DFT results

Pt₃Zr₂S₃Se₇ (No. 156), neutral Pt monovacancy (site 1 of 3), 45-atom cell
functional: PBE+D3(BJ)
average DOS within approximately ±0.4 eV of the Fermi level: 0.349 states/eV per atom

HAlO2 (Cmc21), neutral O vacancy (4-fold site), under +0.8% of biaxial strain in the (010) plane, 32-atom cell, from the pure elements
functional: r2SCAN+D3(BJ)
remark: doubtful: it includes the strain energy of another functional's geometry
formation energy E_f: 7.67 eV

ScSbSeTe2, sheet
functional: DFT-PBEsol
unit cell dimension a: 4.060 Å
geometric thickness (center to center of the outermost atoms): 6.828 Å

CsCl-type TlI (No. 221)
functional: DFT (r2SCAN)
formation energy: -0.85 eV atom⁻¹
experiment: TlI (Cmcm): formation enthalpy -124 kJ/mol

1T-HfSe2 (P-3m1), sheet, 2 layers
functional: PBE+D3(BJ)
ionization energy: 5.44 eV

Hf₂CN (No. 12), neutral C interstitial, 32-atom cell, from the pure elements
functional: DFT (r2SCAN)
formation energy E_f: 4.61 eV

Ni₂LaSi (No. 166)
functional: DFT-PBEsol
V/N: 16.9 Å3/atom
experiment: volume 17.63 Å³/atom (293 K, diffraction)

AlIn3N4 (Pm-3m)
functional: PBE+D3
V/N: 12.0 Å3/atom